Computed values

[HSE06 hybrid DFT] ordered YSc0.5Ga0.5N2 in Fmmm, orthorhombic: formation energy from the elements = -1.39 eV atom⁻¹
[DFT (PBEsol)] Cs3O4F in I4/mmm, tetragonal, at 2 GPa: volume = 21.7 Å³ per atom
[BEEF-vdW] NbIr in P2/m (remark: doubtful: it includes the strain energy of another functional's geometry): formation energy from the elements = -0.52 eV atom⁻¹
[r²SCAN+D3(BJ)] ordered SbGaSe1.5Te1.5 in P2/m, monoclinic, +1.8% shear strain between [010] and [100]: density of states N(E) averaged over approximately EF ± 0.2 eV = 0.331 states/eV per atom, strain-induced change in total energy = 0.808 meV atom⁻¹, shearing stress = 0.517 GPa
[HSE06 hybrid DFT] V2WO8 in P1, triclinic: theoretical direct gap Eg,dir = 2.961 eV, median optical excitation energy = 6.511 eV
[DFT (PBEsol)] Sc2Mn2CSi2 in C2/m, monoclinic, no spin: density of states N(E) averaged over approximately EF ± 0.2 eV = 0.816 states/eV per atom, energy referenced to the solution from a ferromagnetic initial guess = 17.27 meV per Mn atom
[DFT (PBEsol)] Ir2Ni12CuAg in Cmmm: volume = 11.4 Å³ per atom
[DFT (PBEsol)] V2GaSi in P63/mmc, hexagonal: density of states N(E) averaged over approximately EF ± 0.2 eV = 0.852 states/eV per atom, arithmetic mean of the Voigt and Reuss shear moduli = 54.08 GPa, E_VRH = 143.3 GPa, C11 = 163.9 GPa, C12 = 110.2 GPa, C13 = 125.3 GPa
[HSE06 hybrid DFT] Pb2HgO2Cl2 in C2/m, monoclinic, +2.4% biaxial strain in the (010) plane: theoretical energy gap = 3.32 eV
[PET-OMat-S (machine-learned potential)] Sr2Fe4GeP3 in Amm2 (remark: without LO-TO splitting): ω_max(Γ) = 406 cm⁻¹
[r2SCAN meta-GGA] Na3AuS2 in R32, rhombohedral: volume = 29.5 Å³ per atom [experiment: Na3AuS2 (R-3c): volume 23.31 Å³/atom (diffraction)]
[HSE06+BSE] boron monoselenide in Fmm2, orthorhombic: median optical excitation energy = 5.872 eV
[DFT (PBEsol)] Sc2Ti2BiSb in I4mm, tetragonal: volume = 20.9 Å³ per atom
[DFT (PBEsol)] W2Pd3Pt3 in C222, orthorhombic (remark: without LO-TO splitting): ω_max(Γ) = 232 cm⁻¹
[r²SCANh] C14H6Br2O2 in P-1, at 8 GPa: theoretical energy gap = 1.55 eV
[PET-MAD-S 1.6 (machine-learned potential)] Sr2Zn3Ga4Si in P-4m2, -1.6% biaxial strain in the (001) plane: volume = 19.6 Å³ per atom
[optB88-vdW] Fe2GaC in P63/mmc, hexagonal (remark: not the ground state): net spin moment = 0.59 μB/atom
[HSE06 hybrid DFT] ordered LiIn0.5Al0.5Se0.75S1.25 in P1, triclinic: theoretical direct gap Eg,dir = 3.649 eV
[SCAN] KNiO6I in P312, trigonal: onset of the high-absorption region (α ≥ 10/μm) = 2.119 eV, spectral reflectance at 589 nm = 27.09 %, real refractive index (589 nm) = 3.105, extinction coefficient κ (λ = 589 nm) = 0.428, real refractive index (193 nm) = 1.333, extinction coefficient κ (λ = 193 nm) = 0.571
[DFT (PBEsol)] reidite (zirconium orthosilicate) in I41/a, tetragonal, at 16 GPa: median optical excitation energy = 9.716 eV
[SCAN] antifluorite magnesium germanide in Fm-3m, cubic, +2% uniaxial strain along [001]: median optical excitation energy = 3.098 eV, strain-induced change in total energy = 3.001 meV atom⁻¹, longitudinal stress in uniaxial tension (+) or compression (−) = 2.272 GPa
[DFT (PBEsol)] Ti2Nb3Ru5 in P4/mmm, tetragonal: K0 = 247 GPa
[r²SCAN+D3(BJ)] TaMo2S5Te in P3m1, trigonal: formation energy from the elements = -0.96 eV atom⁻¹
[PBEsol+U] Li2MgSnS4 in Pc, monoclinic: hole conductivity effective mass (directional harmonic mean) = 0.774 m₀
[rVV10] Ge2H6Zn in P21/c, monoclinic: volume = 13.7 Å³ per atom
[HLE17] TlAuCdS2 in P2/c, monoclinic: hole conductivity effective mass (directional harmonic mean) = 1.014 m₀
[r2SCAN meta-GGA] Bi2Sn3Sb6 in R3m, rhombohedral, at 0.5 GPa: lattice constant a = 4.398 Å, unit-cell parameter c = 60.33 Å, ρ_calc = 7.417 g/cm^3, average nearest-neighbour interatomic distance = 3.007 Å, minimum first-shell coordination distance d_min of Bi = 3.023 Å, longest Bi bond length in the first coordination shell = 3.397 Å
[MS-B86bl] CrCo2Ge in P4/mmm, tetragonal, at 4 GPa: density of states N(E) averaged over approximately EF ± 0.2 eV = 0.340 states/eV per atom, avg. Fermi velocity vF = 3.307 10⁵ m/s, near-EF spin polarization = 94.88 %, maximum local spin moment = 2.158 μ_B
[BEEF-vdW] Mn3Pd4In in I4/mmm, at 8 GPa (remark: not the ground state; doubtful: it relaxed to a cell whose proportions differ from the given one's by over 8%): theoretical energy gap = 0.00 eV
[SevenNet-0 (machine-learned potential)] FeIr3Ga2 in P4/mmm: formation energy from the elements = -0.31 eV atom⁻¹
[HSE06 hybrid DFT] Cu2PbSeTe2 in Cmc21: theoretical energy gap = 0.00 eV
[DFT (PBEsol)] Mg2La3Sn in Cmmm, orthorhombic, +2.4% uniaxial strain along [010]: density of states N(E) averaged over approximately EF ± 0.2 eV = 0.959 states/eV per atom, strain-induced change in total energy = 1.657 meV atom⁻¹, longitudinal stress in uniaxial tension (+) or compression (−) = 0.771 GPa